Simulation summary

r²SCAN run on PtCoCu2Al6 [P3m1] finished: heat of formation = -0.53 eV per atom
EAM (force field) run on Fe8Ag [I4/mmm, tetragonal], (001) biaxial strain, ε = -3.6% finished: E_strain = 18.37 meV per atom, average in-plane stress (tensile positive) = -6.221 GPa
r²SCAN run on Co3Pt2Al3 [R-3m, rhombohedral] finished: V/N = 13.3 Å^3/atom
r²SCAN run on ScTiHf2Pd12 [I4/mmm], -1% uniaxial strain along [100] finished: c = 15.89 Å, crystallographic density D_x = 11.62 g/cc, mean nearest-neighbour distance = 2.758 Å, shortest Hf–neighbor distance in the first coordination shell = 2.771 Å, largest Hf–ligand distance in the first coordination shell = 2.817 Å, mean transverse strain ε_trans = 0.286 %
HSE06 run on In4Ga3AlAs8 [P-4m2, tetragonal] finished: calculated direct band gap = 0.855 eV, median optical transition energy = 4.551 eV
GGA-PBEsol run on NaAgO2 [Cmcm, orthorhombic] finished: calculated bandgap = 0.55 eV
r²SCAN+rVV10 run on Hf4Se2TeS5 [Cm, monoclinic] finished: crystallographic density D_x = 6.527 g/cc, mean nearest-neighbour distance = 2.586 Å, cell parameter a = 12.48 Å, unit-cell edge length b = 7.395 Å, c = 8.782 Å, lattice angle β of the conventional cell = 133.3 °
HSE06 run on Y3C2 [R-3m, rhombohedral] finished: electronic DOS in a window of about ±0.2 eV centered on the Fermi energy = 0.199 states/eV per atom, VRH shear modulus G = 18.91 GPa, VRH-averaged elastic modulus E = 51.09 GPa, stiffness matrix element C11 = 170.1 GPa, stiffness matrix element C12 = 47.89 GPa, stiffness matrix element C13 = 10.45 GPa
r²SCAN run on Ni3Ag [Pmm2, orthorhombic] finished: V/N = 12.3 Å^3/atom
r²SCAN run on MgTa2O6 [P4_2/mnm, tetragonal], (001) biaxial strain, ε = -3% finished: V/N = 10.9 Å^3/atom; vs experiment: unstrained MgTa2O6 (P42/mnm): volume 11.38 Å³/atom (diffraction)
optB88-vdW run on CuInSTe [R3m, rhombohedral] finished: calculated bandgap = 0.00 eV
r²SCAN+D3(BJ) run on CaS2 [Pna2_1, orthorhombic] finished: cell parameter a = 8.463 Å, unit-cell edge length b = 4.337 Å, c = 7.277 Å, crystallographic density D_x = 2.591 g/cc, mean nearest-neighbour distance = 2.346 Å, shortest Ca–X distance (X any atom) = 2.812 Å